Computed values

When trigonal AlAgBaF₆ (P312) (at 1.5 GPa) is calculated with r2SCAN, the threshold energy for strong absorption (10 per micrometer) is 6.804 eV, the optical reflectance for 589 nm light is 3.869 %, the real refractive index (589 nm) is 1.490, the extinction coefficient at 589 nm is 0.000, the real refractive index (193 nm) is 1.693 and the extinction coefficient at 193 nm is 0.051. When tetragonal CdCuCoCr (P4/nmm) is calculated with PBEsol, the ΔHf is 0.37 eV/atom. When trigonal Nb₂ReS₃Se₃ (P3m1) is calculated with PBEsol+DMFT, the long-time d-shell moment in the paramagnet (maximum over sites) is 0.133 μ_B, the max. d-shell μ_inst is 1.694 μ_B and the ratio of the quasiparticle effective mass to the band mass is 1.039. When orthorhombic PdY (Cmcm) is calculated with MACE-MPA-0 (machine-learned potential), the cell volume per atom is 22.9 Å³ per atom. We ran MACE-MPA-0 (machine-learned potential) on rhombohedral SnVO₂ (R3̄m) (remark: doubtful: the cell is unstable against strain in DFT) and found that its Voigt–Reuss–Hill shear modulus is 50.43 GPa, its Hill-averaged Young's modulus is 132.8 GPa, its elastic stiffness constant C11 is 200.4 GPa, its elastic stiffness constant C12 is 105.4 GPa, its elastic stiffness constant C13 is 52.75 GPa and its elastic stiffness constant C33 is 263.5 GPa. We ran r2SCAN+D3(BJ) on triclinic ordered Cd₀.₃₇₅Hg₀.₆₂₅O (P1) (at 8 GPa) (remark: doubtful) and found that its hole conductivity effective mass (directional harmonic mean) is 1.153 m_e. When orthorhombic SnMnAgSe₄ (Imma) is calculated with HSE06, the calculated energy gap is 0.00 eV. When CoNi2 (C2/m) (-3% uniaxial strain along [010]) is calculated with PBEsol, the cell volume per atom is 10.3 Å³ per atom. When monoclinic ThK₄S₄ (C2/m) is calculated with r2SCAN (remark: doubtful), the hole conductivity effective mass (directional harmonic mean) is 1.899 m_e. We ran LDA on hexagonal Al₃ReZr₃Si₂ (P6̄2m) and found that its average DOS within approximately ±0.2 eV of the Fermi level is 0.568 states/eV per atom. We ran WC on BaPdAuGa (R3m) (on the lattice of BaPdCuGa) and found that its average DOS within approximately ±0.2 eV of the Fermi level is 0.546 states/eV per atom and its average Fermi velocity is 5.693 10⁵ m/s. We ran r2SCAN on tetragonal Rb₂GeBr₂I₂ (I4/mmm) and found that its cell length a is 5.493 angstrom, its unit-cell edge length c is 18.37 angstrom, its calculated density is 3.938 g/cm³ and its average nearest-neighbor distance is 3.091 angstrom. When monoclinic ordered TiI₂.₅Br₀.₅ (Cm) is calculated with HSE06, the average electron effective mass is 1.63 m_e. We ran r2SCAN+rVV10 on α-germanium selenide (+1.5% uniaxial strain along [010]) and found that its cell volume per atom is 23.7 Å³ per atom. In the lab, unstrained GeSe (Pnma) shows a volume of 22.57 Å³/atom (diffraction). When YCuO3 (R-3c) (+1.6% biaxial strain in the (0001) plane) is calculated with HSE12s, the average DOS within approximately ±0.2 eV of the Fermi level is 0.172 states/eV per atom, the strain energy per atom is 6.206 meV/atom and the average in-plane normal stress (+ tensile, − compressive) is 5.803 GPa. We ran rVV10 on triclinic C₅H₁₀N₂O₇P₂ (P1̄) (remark: doubtful) and found that its average electron effective mass is 7.96 m_e.